DFT results

| Compound | Method | Calculated band gap [eV] | measured |
|---|---|---|---|
| β′-CuZn | PBE+D3(BJ) | 0.00 | band gap 0 eV (metallic, no gap) |
| CuPt-ordered InAs$_{0.5}$Sb$_{0.5}$ | PBEsol+D3(BJ) | 0.00 | InAs0.5Sb0.5 (alloy, zinc blende, F-43m): band gap 0.11 eV (film, 5 K, magneto-infrared transmission) |